Benchmark for ThPt2B2C (I4/mmm)

### Superconducting temperature
| source | value | notes |
|---|---|---|
| isotropic Eliashberg theory in PBEsol | 8.6 K | calculated |
| anisotropic Eliashberg theory in PBEsol | 9.8 K | calculated |
| experiment | 6.5 K | LuNi2B2C type |

### Debye temperature
| source | value | notes |
|---|---|---|
| r²SCAN | 382 K | calculated |
| experiment | 330 K | calorimetric, low-temperature normal-state specific heat |

### Band gap
| source | value | notes |
|---|---|---|
| HSE | 0.00 eV | calculated |
| SOGGA | 0.00 eV | calculated |
| r²SCAN | 0.00 eV | calculated |
| GGA-PBEsol | 0.00 eV | calculated |
| r2SCAN+SOC | 0.00 eV | calculated |
| experiment | 0 eV | LuNi2B2C type, a metal, no gap |

### Lattice constant c
| source | value | notes |
|---|---|---|
| r²SCAN | 10.92 Å | calculated |
| experiment | 10.86 Å | polycrystal, powder X-ray diffraction |

### Lattice constant a
| source | value | notes |
|---|---|---|
| r²SCAN | 3.825 Å | calculated |
| experiment | 3.83 Å | polycrystal, powder X-ray diffraction |